Calculated properties

Crystal  Symmetry  System  Theory  Remark  V/N [Å³ per atom]  expt.
hexagonal vanadium nitride (V3N)  P6_322  -  PET-OMat-S (machine-learned potential)  -  11.5  -
trigonal Se  P3121  +1% uniaxial strain along [0001]  LDA  doubtful: it relaxed to a cell whose proportions differ from the given one's by over 8%  23.0  unstrained Se (P3221): volume = 27.10 Å³/atom (diffraction)